Simulation summary

| Compound | Space group | System | Method | Result | experiment |
|---|---|---|---|---|---|
| MgRuPdIn | F4̄3m | under biaxial strain of -1.6% in the (111) plane | DFT-r2SCAN | unit-cell parameter a 6.301 angstrom; crystallographic density Dx 9.206 g/cm³; mean nearest-neighbor separation 2.710 angstrom; minimum first-shell distance around In 2.715 angstrom; maximum first-shell bond length around indium 2.770 angstrom; perpendicular strain ε⊥ along the (111) normal 1.085 % | - |
| barium nickelate (BaNiO₃) | Pm3̄m | - | DFT-r2SCAN | unit-cell parameter a 3.915 angstrom; crystallographic density Dx 6.754 g/cm³; mean nearest-neighbor separation 2.120 angstrom; average distance from Ba to its 12 nearest neighbors 2.768 angstrom | - |
| Ga₂Al₃As₃Sb₂ | Imm2 | under biaxial strain of +1.5% in the (001) plane | DFT-HSE06 | unit-cell parameter a 4.217 angstrom; length of lattice vector b 4.220 angstrom; unit-cell edge length c 28.95 angstrom; crystallographic density Dx 4.440 g/cm³; mean nearest-neighbor separation 2.545 angstrom; minimum first-shell distance around As 2.500 angstrom | - |
| Ba₃SrHf₄O₁₂ | Amm2 | under biaxial strain of +1.2% in the (001) plane | DFT-PBEsol | unit-cell parameter a 8.349 angstrom; length of lattice vector b 8.352 angstrom; unit-cell edge length c 8.256 angstrom; crystallographic density Dx 8.108 g/cm³; mean nearest-neighbor separation 2.221 angstrom; minimum first-shell distance around O 2.064 angstrom | - |
| TiWS2Te2 | P-6m2 | +2% uniaxial strain along [11-20] | r2SCAN+rVV10 | unit-cell parameter a 3.442 angstrom; unit-cell edge length c 13.04 angstrom; crystallographic density Dx 6.758 g/cm³; mean nearest-neighbor separation 2.589 angstrom; minimum first-shell distance around Te 2.705 angstrom; maximum first-shell bond length around tellurium 2.719 angstrom | - |
| Hf₂CSe | P6₃/mmc | - | DFT-r2SCAN | unit-cell parameter a 3.435 angstrom; unit-cell edge length c 12.41 angstrom; crystallographic density Dx 11.73 g/cm³; mean nearest-neighbor separation 2.420 angstrom | a = 3.42 Å (powder, 303 K, X-ray diffraction) |
| hawleyite (cadmium sulfide) | - | - | DFT-r2SCAN | unit-cell parameter a 5.883 angstrom; crystallographic density Dx 4.712 g/cm³; mean nearest-neighbor separation 2.548 angstrom; average distance from S to its 4 nearest neighbors 2.548 angstrom | a = 5.832 Å (cubic, 300 K), density = 4.82 g/cm³ (cubic) |
| ordered GaI₀.₅Br₀.₅ | C2/m | - | rVV10 | unit-cell parameter a 9.014 angstrom; length of lattice vector b 4.696 angstrom; unit-cell edge length c 13.76 angstrom; crystallographic density Dx 4.089 g/cm³; mean nearest-neighbor separation 2.606 angstrom; lattice angle β of the conventional cell 105.0 ° | - |
| Zr₂Ge₂TeSe | P4mm | - | DFT-r2SCAN | unit-cell parameter a 3.724 angstrom; unit-cell edge length c 9.243 angstrom; crystallographic density Dx 6.923 g/cm³; mean nearest-neighbor separation 2.780 angstrom; average distance from Ge to its 8 nearest neighbors 2.747 angstrom | - |
| CdGa2Se4 | P-42m | - | DFT-r2SCAN | unit-cell parameter a 5.508 angstrom; unit-cell edge length c 6.011 angstrom; crystallographic density Dx 5.169 g/cm³; mean nearest-neighbor separation 2.464 angstrom | CdGa2Se4 (defect chalcopyrite, I-4): density = 5.32 g/cm³ |
| AgCuIn4 | P4/mmm | - | DFT-r2SCAN | unit-cell parameter a 4.511 angstrom; unit-cell edge length c 6.598 angstrom; crystallographic density Dx 7.801 g/cm³; mean nearest-neighbor separation 2.753 angstrom; average distance from In to its 10 nearest neighbors 3.054 angstrom | - |
| InGaTe₃ | Cmc2₁ | +3% uniaxial strain parallel to [100] | r2SCAN+D3(BJ) | unit-cell parameter a 4.360 angstrom; length of lattice vector b 21.53 angstrom; unit-cell edge length c 6.924 angstrom; crystallographic density Dx 5.798 g/cm³; mean nearest-neighbor separation 2.684 angstrom; minimum first-shell distance around Te 2.583 angstrom | - |
| 3R-copper gallium oxide | - | P = 10 GPa | DFT-r2SCAN | unit-cell parameter a 2.898 angstrom; unit-cell edge length c 17.02 angstrom; crystallographic density Dx 6.650 g/cm³; mean nearest-neighbor separation 1.858 angstrom; minimum first-shell distance around O 1.825 angstrom; maximum first-shell bond length around oxygen 1.955 angstrom | CuGaO2 (R-3m) at ambient pressure: density = 6.034 g/cm³ (X-ray); CuGaO2 (delafossite, R-3m) at ambient pressure: a = 2.977, c = 17.171 Å |
| SrFeCoSi₂ | F222 | - | DFT-PBEsol | unit-cell parameter a 5.590 angstrom; length of lattice vector b 5.591 angstrom; unit-cell edge length c 10.28 angstrom; crystallographic density Dx 5.346 g/cm³; mean nearest-neighbor separation 2.430 angstrom; average distance from Co to its 4 nearest neighbors 2.244 angstrom | - |
| Cs₄AuCuAs₂ | C2/m | -1.5% uniaxial strain parallel to [100] | DFT-r2SCAN | unit-cell parameter a 7.678 angstrom; length of lattice vector b 11.23 angstrom; unit-cell edge length c 6.644 angstrom; crystallographic density Dx 5.463 g/cm³; mean nearest-neighbor separation 2.995 angstrom; minimum first-shell distance around As 2.321 angstrom | - |
| Hg₅SSeTe₃ | R3m | +1% uniaxial strain parallel to [0001] | DFT-r2SCAN | unit-cell parameter a 4.493 angstrom; unit-cell edge length c 55.74 angstrom; crystallographic density Dx 7.651 g/cm³; mean nearest-neighbor separation 2.714 angstrom; minimum first-shell distance around S 2.558 angstrom; maximum first-shell bond length around sulfur 2.688 angstrom | - |
| Ba₂TlTaO₆ | Fm3̄m | - | DFT-HSE06 | unit-cell parameter a 8.408 angstrom; crystallographic density Dx 8.449 g/cm³; mean nearest-neighbor separation 2.203 angstrom; minimum first-shell distance around O 1.979 angstrom; maximum first-shell bond length around oxygen 2.224 angstrom | a = 8.42 Å (ordered perovskite) |
| Y₂ZnIn | P4/mmm | +2.4% uniaxial strain parallel to [001] | DFT-r2SCAN | unit-cell parameter a 3.603 angstrom; unit-cell edge length c 7.595 angstrom; crystallographic density Dx 6.031 g/cm³; mean nearest-neighbor separation 3.137 angstrom; minimum first-shell distance around Y 3.095 angstrom; maximum first-shell bond length around yttrium 4.078 angstrom | - |
| Ge₃Si₂C | P3m1 | under biaxial strain of +0.8% in the (112̄0) plane | DFT-r2SCAN | unit-cell parameter a 3.736 angstrom; unit-cell edge length c 9.185 angstrom; crystallographic density Dx 4.305 g/cm³; mean nearest-neighbor separation 2.167 angstrom; minimum first-shell distance around Ge 2.229 angstrom; maximum first-shell bond length around germanium 2.448 angstrom | - |
| InGeS3 | C2/m | -1% biaxial strain in the (001) plane | r2SCAN+D3(BJ) | unit-cell parameter a 12.21 angstrom; length of lattice vector b 3.591 angstrom; unit-cell edge length c 10.24 angstrom; crystallographic density Dx 4.193 g/cm³; mean nearest-neighbor separation 2.307 angstrom; minimum first-shell distance around S 2.218 angstrom | - |
| LuAgCuZn₃ | Amm2 | - | DFT-r2SCAN | unit-cell parameter a 4.285 angstrom; length of lattice vector b 5.148 angstrom; unit-cell edge length c 8.899 angstrom; crystallographic density Dx 9.178 g/cm³; mean nearest-neighbor separation 2.618 angstrom; average distance from Lu to its 18 nearest neighbors 3.221 angstrom | - |
| ordered ZnS₀.₅Se₀.₅ | P3m1 | +2.25% uniaxial strain parallel to [0001] | DFT-r2SCAN | unit-cell parameter a 3.881 angstrom; unit-cell edge length c 6.556 angstrom; crystallographic density Dx 4.695 g/cm³; mean nearest-neighbor separation 2.379 angstrom; minimum first-shell distance around S 2.358 angstrom; maximum first-shell bond length around sulfur 2.371 angstrom | - |
| α-Bi₂SeO₅ | Aem2 | under biaxial strain of -1.6% in the (100) plane | r2SCAN+D3(BJ) | unit-cell parameter a 11.52 angstrom; length of lattice vector b 16.01 angstrom; unit-cell edge length c 5.393 angstrom; crystallographic density Dx 7.705 g/cm³; mean nearest-neighbor separation 1.924 angstrom; minimum first-shell distance around O 1.698 angstrom | Bi2SeO5 (Aem2): a = 11.425, b = 16.244, c = 5.487 Å (293 K, diffraction, on the paper's own axes) |
| BeAg₂GeTe₃Se | P1 | under biaxial strain of +3% in the (001) plane | DFT-HSE06 | unit-cell parameter a 6.343 angstrom; length of lattice vector b 6.442 angstrom; unit-cell edge length c 7.004 angstrom; crystallographic density Dx 5.681 g/cm³; mean nearest-neighbor separation 2.472 angstrom; minimum first-shell distance around Ag 2.739 angstrom | - |